First-principles data

[r2SCAN+D3(BJ)-ATM] ScNbO4 in F-43m, on the lattice of AlNbO4: calculated smallest direct gap = 5.702 eV; vs observed: ScNbO4 (P2/c): optical gap = 4.8 eV (from a fit with excitons, not a Tauc plot, at room temperature, by diffuse reflectance, on a powder)
[LDA] Mg4O3F2 in C2/m: calculated smallest direct gap = 4.398 eV
[SCAN+rVV10] IrAsTe in Pmn21, #31, biaxially strained by -1% in the (100) plane: calculated smallest direct gap = 1.529 eV
[r2SCAN50] ordered Zn0.25Hg0.75Te in P-43m, #215: calculated smallest direct gap = 2.587 eV
[HSE06+D3(BJ)] Hf3S4Se2 in P3m1, #156: calculated smallest direct gap = 2.172 eV, hole effective mass (harmonic mean over directions) = 0.320 m_e, Voigt–Reuss–Hill shear modulus = 32.66 GPa, aggregate Young's modulus Y (VRH) = 78.93 GPa, second-order elastic constant C11 = 149.9 GPa, second-order elastic constant C12 = 27.34 GPa
[r²SCAN] BiSeO in I4/mmm: calculated smallest direct gap = 0.857 eV
[r2SCANh] TiPdPb in F-43m, #216: calculated smallest direct gap = 1.598 eV
[r²SCAN] NaCdPS4 in I-4, #82: calculated smallest direct gap = 3.591 eV
[rSCAN] Ag2InGaTe4 in I-42m, #121 (remark: doubtful: the gap is so narrow that the bands may be crossed or inverted): calculated smallest direct gap = 0.145 eV; vs observed: AgGa0.5In0.5Te2 (alloy, I-42d): band gap = 1.16 eV (film, 295 K, optical absorption edge)
[r²SCAN] Mg5SSeTe3 in R3m, #160, uniaxially strained by +0.8% along [0001]: calculated smallest direct gap = 2.252 eV
[HSE06] CaMgPH in R-3m, #166, biaxially strained by -1% in the (11-20) plane: calculated smallest direct gap = 3.121 eV, total energy per atom referenced to zero strain = 1.281 meV/atom, average in-plane stress (tensile positive) = -1.123 GPa
[PBE0] Cd2MgS2Te in P3m1, #156: calculated smallest direct gap = 1.706 eV
[HSE06] CsI in P63/mmc, #194: calculated smallest direct gap = 4.590 eV; vs observed: CsI (Pm-3m): band gap = 6.2 eV
[optPBE-vdW] Na4H4TeSSe2 in Cm: calculated smallest direct gap = 2.644 eV
[PBEsol] Ca2SnO4 in Pbam, +3% biaxial strain in the (001) plane, other dimensions held: calculated smallest direct gap = 2.657 eV; vs observed: unstrained Ca2SnO4 (Pbam): band gap = 5.05 eV
[DD-RSH-CAM] Ba5SSe4 in Immm: calculated smallest direct gap = 3.542 eV